DFT results

1. RhAu8 [No. 139], (001)-oriented surface, d_slab = 8.1 Å: hybrid DFT (HSE06) computed E_g 0.0 eV
2. Ag2CdSiS2Se2 [No. 42]: hybrid DFT (HSE06) computed E_g 1.6 eV
3. WTa5Nb [No. 8]: DFT (r2SCAN) computed E_g 0.0 eV
4. RbCaCl3 [No. 161], (11-20)-oriented surface, d_slab = 3.8 Å: hybrid DFT (HSE06) computed E_g 5.7 eV
5. Sr2Mn3As2O2 [No. 139], (100)-oriented surface, d_slab = 7.8 Å: DFT-PBEsol computed E_g 0.0 eV
6. CdZn2Te3 [No. 44]: r2SCAN+D4 computed E_g 1.5 eV
7. Mg3SeTe2 [Cc], (010) surface, 20.0 Å film: DFT (r2SCAN) computed E_g 3.0 eV
8. La2Rh2Au [No. 127], (100)-oriented surface, d_slab = 3.7 Å: N12 computed E_g 0.0 eV
9. CoPS [No. 14]: hybrid DFT (HSE06) computed E_g 1.3 eV; vs measured: CoPS (pyrite-type derivative, tetragonal): band gap = 0.4 eV (298 K)
10. Hf5Zn2Ga [I4/mmm]: hybrid DFT (HSE06) computed E_g 0.0 eV
11. GaAl2As3 [No. 8]: DD-r2SCANH computed E_g 2.2 eV
12. La2Pt6Zn, (0001) film, slab thickness of about 12 Å, surface indexed in the ordered cell: DFT-PBEsol computed E_g 0.0 eV
13. Mo5Al3 [I4/mcm], (001) surface, 11.1 Å film: hybrid DFT (HSE06) computed E_g 0.0 eV
14. La2BiTe [No. 141], (001)-oriented surface, d_slab = 9.7 Å: DFT-PBEsol computed E_g 0.0 eV
15. ZnP2 [Pna21], (010) surface, 7.6 Å film: hybrid DFT (HSE06) computed E_g 0.0 eV; vs measured: bulk ZnP2 (P41212): band gap = 2.18 eV (single crystal, 293 K)
16. Ba2SrZn, (110) film, about 8 Å thick, with La for the outermost Ba: optB88-vdW computed E_g 0.0 eV